Task: estimate the MACE-MPA-0 (machine-learned potential) result for NbZrTa8 [P-1].
Answer: volume 18.7 Å^3/atom

Task: estimate the DFT-PBEsol result for Cs2BaSrCl6 [P4/m].
Answer: VRH shear modulus G 8.14 GPa, VRH Young's modulus 21.53 GPa, maximum zone-centre vibrational frequency of the computational cell 227.6 cm⁻¹, ν_H 0.323, polycrystalline longitudinal sound velocity 3.116 km s⁻¹ and shear sound speed (polycrystalline) 1.592 km s⁻¹

Q: What does DFT-r2SCAN give for MgS [P63mc]?
A: The volume is 22.6 Å^3/atom.
Measurements on MgS (Fm-3m) find a volume of 17.61 Å³/atom (diffraction).

Q: What does DFT-r2SCAN give for Al3NPAs [P3m1] (under 4 GPa pressure)?
A: The unit-cell parameter a is 3.610 Å, the unit-cell edge length c is 8.993 Å, the crystal density is 3.285 g cm⁻³, the average nearest-neighbor distance is 2.125 Å, the minimum distance from P to its nearest neighbors is 2.269 Å and the distance from phosphorus to the furthest atom in its first coordination sphere is 2.318 Å.

Task: estimate the DFT-HSE06 result for Mn4Ce4SiGe3 [I4mm] (under 10 GPa pressure).
Answer: mean density of states in a window of roughly ±0.4 eV centred on E_F 0.687 states/eV per atom

Task: estimate the HSE06+D3(BJ) result for Po3Se2S4 [P1].
Answer: heat of formation -0.07 eV/atom

Task: estimate the r²SCAN+D3(BJ) result for yuanjiangite (SnAu) (+1% [1-100] uniaxial strain).
Answer: mean density of states in a window of roughly ±0.2 eV centred on E_F 0.319 states/eV per atom and mean carrier speed at the Fermi energy 11.98 10⁵ m/s

Q: What does vdW-DF3-opt1 give for CdPbSeTe [P3m1] (at 4.5 GPa)?
A: The volume is 29.4 Å^3/atom.